Simulation summary

MACE-MPA-0+D3(BJ) (machine-learned potential) gives monoclinic BiSbSeTe2 (space group Cm) a volume of 31.0 Å³/atom.
PBE gives orthorhombic SSeTi2 (space group Imm2) a volume of 16.1 Å³/atom.
PBEsol gives monoclinic zirconium titanate (ZrTiO4) (space group C2/m) a volume of 13.2 Å³/atom.
PET-OMat-S (machine-learned potential) gives tetragonal Hf4I2MgN6Zn (space group I4/mmm) a volume of 15.2 Å³/atom.
PET-OMat-S (machine-learned potential) gives monoclinic Ge5N8Si (space group Pm) a volume of 12.3 Å³/atom.
PBEsol predicts that orthorhombic CGe3Si2 (space group Imm2) has a volume of 17.8 Å³/atom.
PBE gives β-tin(IV) nitride a volume of 17.2 Å³/atom.
Stillinger-Weber (force field) gives Zn3S2Se (space group Imm2) a volume of 21.0 Å³/atom.
PBE predicts that zinc-blende boron monoarsenide has a volume of 14.0 Å³/atom. Measurements on it find a volume of 13.63 Å³/atom (diffraction).
r2SCAN gives KRbSn2O3 (space group R-3m) a volume of 22.4 Å³/atom.
PBEsol predicts that monoclinic Ga2S2Se (space group Cc) has a volume of 22.5 Å³/atom.
SevenNet-0 (machine-learned potential) predicts that PbHfS3 (space group Pnma) has a volume of 25.0 Å³/atom. In experiments on it, the volume is 23.40 Å³/atom (diffraction).
PBE gives alpha-titanium sesquioxide a volume of 10.5 Å³/atom. In experiments on Ti2O3 (R-3c), the volume is 10.53 Å³/atom (diffraction).
SevenNet-0 (machine-learned potential) gives tetragonal lutetium vanadium sulfide LuVS4 (space group I4_1/amd) a volume of 23.7 Å³/atom.
PET-OMAD-S+D3(BJ) (machine-learned potential) predicts that monoclinic tungsten molybdenum sulfide WMo2S6 (space group Cm) has a volume of 16.3 Å³/atom.
PET-MAD-S 1.6 (machine-learned potential) gives orthorhombic Ag2GeS3 (space group Cmc2_1) a volume of 22.4 Å³/atom. Experiment gives it a volume of 22.06 Å³/atom (diffraction).
PET-OMAD-S (machine-learned potential) gives monoclinic lithium vanadium oxyfluoride (Li2VO2F) (space group C2/m) a volume of 8.2 Å³/atom.
MACE-MPA-0 (machine-learned potential) predicts that trigonal AlAs2In2Sb (space group P3m1) has a volume of 29.7 Å³/atom.
LDA predicts that tetragonal calcium nickel arsenide CaNi2As2 (space group I4/mmm) has a volume of 15.5 Å³/atom.
PET-OMat-S (machine-learned potential) predicts that Nb2AsP (space group Cm) has a volume of 17.0 Å³/atom.
PET-OMAD-S (machine-learned potential) gives rhombohedral AsBiSiZn (space group R3m) a volume of 25.6 Å³/atom.
PET-OMat-S+D3(BJ) (machine-learned potential) gives trigonal HfS5Se5Sn3Zr (space group P3m1) a volume of 23.8 Å³/atom.
PBEsol predicts that monoclinic As2Ga6In6P9Sb (space group Pm) has a volume of 23.7 Å³/atom.
PET-OMat-S (machine-learned potential) predicts that tetragonal GeN4Si2 (space group I-42d) has a volume of 10.4 Å³/atom.
PET-OMAD-S (machine-learned potential) gives rhombohedral Pd4S3Se5 (space group R3) a volume of 18.4 Å³/atom.
Stillinger-Weber (force field) gives trigonal Hg8S3SeTe4 (space group P3m1) a volume of 29.5 Å³/atom.
PBE predicts that CdSb-type zinc monoarsenide has a volume of 20.1 Å³/atom. Measurements on ZnAs (Pbca) find a volume of 19.46 Å³/atom (100 K, diffraction).
SevenNet-l3i5 (machine-learned potential) gives monoclinic titanium iridium oxide TiIrO4 (space group P2_1/c) a volume of 10.9 Å³/atom.
MACE-MPA-0 (machine-learned potential) gives monoclinic O6Se2Ti (space group P2_1/c) a volume of 15.2 Å³/atom. As measured, it has a volume of 13.75 Å³/atom (diffraction).
PET-OMat-S (machine-learned potential) gives cubic sodium lithium chloride Na3LiCl4 (space group Pm-3m) a volume of 21.8 Å³/atom.
MACE-MPA-0 (machine-learned potential) predicts that monoclinic intermetallic Fe3Ni2 (space group C2/m) has a volume of 11.6 Å³/atom.
PET-OMat-S (machine-learned potential) predicts that monoclinic C3GeSi6Sn2 (space group Cm) has a volume of 17.6 Å³/atom.